Computed values

Q: What does HSE12s give for the point defect Ta_Zn in chalcopyrite ZnSnAs2 (1 out of 8)?
A: The calculated largest eigenvalue gap in the neighborhood of the Fermi level is 0.280 eV and the calculated energy gap between occupied and unoccupied states is 0.000 eV.
In the lab, undoped ZnSnAs2 (I-42d) shows a band gap of 0.7 eV (polycrystal, thermal gap from Arrhenius slope of high-temperature conductivity).

Task: estimate the DFT-PBEsol result for MnBi2S4 [I41/amd].
Answer: highest spin moment of any atom 3.958 μ_B

Task: estimate the mBEEF result for the (11-20) surface of KCrS2 [P-3m1] (film 3.6 angstroms in thickness).
Answer: net spin moment 0.75 Bohr magnetons per atom

Task: estimate the DFT-PBEsol result for In3Al2Sb5 [Imm2].
Answer: cell volume per atom 32.3 Å^3/atom

Task: estimate the HSE12s result for SiP2O7 [P21/c].
Answer: calculated largest eigenvalue gap in the neighborhood of the Fermi level 8.002 eV and calculated energy gap between occupied and unoccupied states 8.002 eV

Task: estimate the MS-PBEl result for Cr2CoGe [F-43m] (remark: doubtful).
Answer: electronic DOS in a window of about ±0.4 eV centered on the Fermi energy 0.630 states/eV per atom, spin polarization near EF 92.86 % and highest spin moment of any atom 2.318 μ_B

Q: What does r2SCAN+rVV10 give for the (001) surface of Hf3CoGe2 [Pnma] (5.1 Å film)?
A: The vacuum work function is 4.24 eV.

Task: estimate the DFT (r2SCAN) result for the point defect Cu_Zn (site 2 of 3) in Mg2Zn5O7 [Immm] (dopant: Cu, 10%).
Answer: unit cell dimension a 3.021 angstrom, b 4.220 angstrom, lattice parameter c 21.10 angstrom, average distance from the dopant site to its 6 nearest neighbors 2.135 angstrom and change in average atomic volume 0.046 %

Task: estimate the hybrid DFT (HSE06) result for the (100) surface of CaInO2Cl [C2/m] (film 5.4 angstroms in thickness).
Answer: E_surf 0.71 J/m^2

Q: What does mBEEF give for Ag3Au5Al6 [Amm2] (remark: doubtful: it includes the strain energy of another functional's geometry)?
A: The E_mix (ref. Au4Al3 and Ag4Al3, both I4/mmm) is -21.70 meV per atom.

Task: estimate the DFT-PBEsol result for the (110) surface of RhSbO4 [I41md] (film 11.6 angstroms in thickness).
Answer: electron affinity (EA) 5.79 eV

Task: estimate the r2SCAN+SOC result for Ag2V3S6Se [P31m].
Answer: electronic DOS in a window of about ±0.4 eV centered on the Fermi energy 0.464 states/eV per atom

Task: estimate the r2SCAN+SOC result for Ta3Mo [Pmma] (remark: doubtful: it includes the strain energy of another functional's geometry).
Answer: formation energy -0.11 eV/atom

Task: estimate the hybrid DFT (HSE06) result for the (100) surface of Ga2Al3O8 [C2/m] (film 13.5 angstroms in thickness) (remark: doubtful: it includes the strain energy of another functional's geometry).
Answer: E_surf 1.06 J/m^2

Task: estimate the DFT (r2SCAN) result for the (001) surface of Zr3CoGe2 [Pnma] (film 5.2 angstroms in thickness).
Answer: vacuum work function 3.89 eV

Task: estimate the r2SCAN+SOC result for a sheet of PdV2S2Se4 [C2/m] (2 layers).
Answer: vacuum work function 5.45 eV

Q: What does DFT (LDA) give for a sheet of HfTiSnS6 [R3] (2 layers) (remark: doubtful: the cells may differ in a second way, such as a distortion that only some of them made, so their differences needn't come from the stated change)?
A: The IP is 6.68 eV.

Task: estimate the optB86b-vdW result for the point defect V_Ti⁰ (site 2 of 2) in Ti5TaIr2 [P-4m2] (32 atoms/cell).
Answer: electronic DOS in a window of about ±0.4 eV centered on the Fermi energy 1.173 states/eV per atom

Q: What does MACE-MPA-0 (machine-learned potential) give for the point defect I_Te in Mg2Cd2S3Te [R3m] (1 out of 4)?
A: The substitution energy is -0.09 eV.

Task: estimate the DFT (r2SCAN) result for the (11-20) surface of YScAsTe [R3m] (film 6.0 angstroms in thickness).
Answer: vacuum work function 3.47 eV

Q: What does hybrid DFT (HSE06) give for the point defect Ti_Cu (site 2 of 2) in Cu2ZnGeTe4 [I-4] (1 out of 8)?
A: The substitution energy is 0.57 eV.

Q: What does r2SCAN+rVV10 give for the (10-11) surface of Co2PdNi2 [R-3m] (film 8.8 angstroms in thickness) (remark: doubtful: it includes the strain energy of another functional's geometry)?
A: The E_surf is 2.44 J/m^2.

Q: What does DFT (r2SCAN) give for the (110) surface of TiAuAl [I4mm] (film 6.2 angstroms in thickness)?
A: The E_surf is 1.56 J/m^2.

Q: What does hybrid DFT (HSE06) give for HfZr2TiS4O4 [C2]?
A: The theoretical density is 4.596 g cm⁻³, the mean nearest-neighbour (NN) spacing is 2.091 angstrom, the unit cell dimension a is 7.131 angstrom, the b is 11.75 angstrom, the conventional unit cell angle β is 96.90 degrees and the average distance between O and its 3 nearest neighbours is 2.174 angstrom.

Task: estimate the SevenNet-0 (machine-learned potential) result for SnSiO4 [Pc].
Answer: formation energy -2.09 eV/atom

Task: estimate the HSEsol result for MgZnPb6S6Se2 [Imm2] (remark: doubtful: it includes the strain energy of another functional's geometry).
Answer: E_mix (ref. MgPb3S3Se and ZnPb3S3Se, both Amm2) 0.406 meV per atom

Task: estimate the DFT-PBEsol result for the point defect Au_Pt (site 2 of 3) in tetragonal Pt3Al [P4/mbm] (1 out of 24).
Answer: substitution energy 0.47 eV

Q: What does DFT (r2SCAN) give for the point defect Co_Mg in MgNi2AuN [P4/mmm] (1 out of 6)?
A: The unit cell dimension a is 3.812 angstrom, the lattice parameter c is 4.079 angstrom, the average distance from the dopant site to its 2 nearest neighbors is 1.880 angstrom and the change in average atomic volume is -1.306 %.

Q: What does PET-OMat-S (machine-learned potential) give for the (11-20) surface of Ba2SrZn2Ga2 [R-3m] (film 6.7 angstroms in thickness)?
A: The E_surf is 0.48 J/m^2.

Q: What does DFT (LDA) give for the point defect V_Ta⁰ (13-fold site) in Ta3Ni2 [I4/mmm] (25 atoms/cell)?
A: The electronic DOS in a window of about ±0.4 eV centered on the Fermi energy is 0.880 states/eV per atom.

Task: estimate the rMS-RPBEl result for Zr3Se [I-4] (remark: doubtful: it includes the strain energy of another functional's geometry).
Answer: formation energy -0.70 eV/atom

Q: What does WC give for the point defect Re_Mg in wurtzite MgTe (1 out of 24)?
A: The total magnetic moment per cell is 5 μ_B and the highest spin moment of any atom is 3.694 μ_B.